Computed values

Within r2SCAN+rVV10, Cs3BiTe3 (P2_13, cubic) is found to have a volume of 49.1 Å³ per atom. Au2ZrOSe4 (P1, triclinic) was studied in r2SCAN+rVV10, where its theoretical least direct gap equals 1.03 eV. Cs2SrCdI6 (I4/m, tetragonal) was studied in the RPA on the volume (on r2SCAN's orbitals), where its volume by the RPA equals 44.60 Å³ per atom. a (001)-oriented BaCo8RuSi4 surface (I4/mcm, tetragonal) was studied in r²SCAN, where its work function equals 2.85 eV. In3NbS6 (I-4m2, tetragonal) was studied in r2SCAN+rVV10 (remark: the magnetic order is undecided), where its largest atomic moment equals 0.48 μB, its magnetisation equals 0.05 T and its size of the spin polarisation at Fermi level equals 84 %. Na2CuSb (Cmcm, orthorhombic) was studied in HSEsol, where its volume equals 24.1 Å³ per atom. BaLa2MoO6 (P2_1, monoclinic) was studied in r²SCAN, where its volume equals 15.5 Å³ per atom. W3SiN6 (P3, trigonal) was studied in r²SCAN, where its volume equals 10.8 Å³ per atom. Within r²SCAN, a (211)-oriented NaAlPo2 surface (I-42d, tetragonal) is found to have a surface energy of 0.29 J/m². Sc2ZrO5 (P2_1/c, monoclinic) was studied in r²SCAN, where its density equals 4.02 g/cm³, its energy above competing phases equals 20 meV/atom and its cohesive energy equals 7.29 eV/atom. Cr2Mn2Ir3Pt (Pmm2, orthorhombic) was studied in r²SCAN, where its volume equals 13.9 Å³ per atom. Within r2SCAN+rVV10, TaBF8 (P2_12_12_1, orthorhombic) is found to have a density of 4.47 g/cm³, an energy above competing phases of -1 meV/atom and a cohesive energy of 5.47 eV/atom. Within r²SCAN, Ag2Zn2SiO5 (P2_1/c, monoclinic) is found to have a density of 5.88 g/cm³, an energy above competing phases of 57 meV/atom and a cohesive energy of 4.33 eV/atom. Within r²SCAN, Gd3Lu5O12 (R-3, rhombohedral) is found to have a density of 8.77 g/cm³ and a cohesive energy of 7.19 eV/atom. Within r2SCAN+U, Fe6GeO8 (R-3, rhombohedral) is found to have a density of 5.52 g/cm³ and an energy above competing phases of 22 meV/atom. Within r²SCAN, FeInO2F2 (I4_1md, tetragonal) is found to have a largest atomic moment of 3.75 μB, a magnetisation of 0.00 T and a lead of parallel spins over the best other order of -250 meV per magnetic atom. CuAsO3 (Pnna) was studied in r²SCAN, where its shear modulus equals 7 GPa and its Young's modulus equals 18 GPa. In the lab, P3N5 (amorphous) shows an optical gap of 5.1 eV (film, approximate value). alpha-P3N5 (C2/c, monoclinic) was studied in r²SCAN, where its theoretical band gap equals 4.15 eV. Within r²SCAN, RuCuZn2 (Cmcm, orthorhombic) is found to have a net moment of 0.00 μB per atom. Cu2O2(SeO4) (C2, monoclinic) was studied in r2SCAN+rVV10 (remark: the magnetic order is undecided), where its net moment equals 0.04 μB per atom. Within r²SCAN, Mn2Ir5AlB2 (P4/mbm) is found to have a net moment of 0.00 μB per atom. Within r²SCAN, LuRu (Pm-3m, cubic) is found to have a density of 12.61 g/cm³, an energy above competing phases of -3 meV/atom, a cohesive energy of 5.76 eV/atom and a states at Fermi level of 0.79 per eV per atom. a (11-2)-oriented Ca2TiReO6 surface (P2_1/c, monoclinic) was studied in r²SCAN, where its ionization potential equals 4.19 eV. Te2SO3 (P1, triclinic) was studied in r2SCAN+rVV10, where its net moment equals 0.00 μB per atom. Within r²SCAN, TiV5GaAl (Cmmm, orthorhombic) is found to have a volume of 14.5 Å³ per atom. NiCo2F8 (P1, triclinic) was studied in r2SCAN+U, where its volume equals 13.4 Å³ per atom. Experiment gives K2SiO3 (phase not stated) a density of 2.27 g/cm³. Within r²SCAN, K2SiO3 (Cmcm, orthorhombic) is found to have a density of 2.59 g/cm³, an energy above competing phases of 20 meV/atom and a cohesive energy of 5.00 eV/atom. a (001)-oriented SrSi2 surface (Pnma, orthorhombic) was studied in r²SCAN, where its ionization potential equals 3.38 eV. Ti2WO7 (Cmmm, orthorhombic) was studied in r2SCAN+rVV10, where its volume equals 13.1 Å³ per atom. Experiment gives As2Te3 (C2/m) a volume of 28.35 Å³/atom (300 K, diffraction). As2Te3 (R3c, rhombohedral) was studied in r2SCAN+D4, where its volume equals 34.5 Å³ per atom. Ge2Si3Se5 (P-1, triclinic) was studied in r²SCAN, where its net moment equals 0.00 μB per atom. Within r2SCAN+U, HfVO3 (R-3, rhombohedral) is found to have a largest atomic moment of 2.22 μB, a magnetisation of 0.00 T and a lead of parallel spins over the best other order of -113 meV per magnetic atom.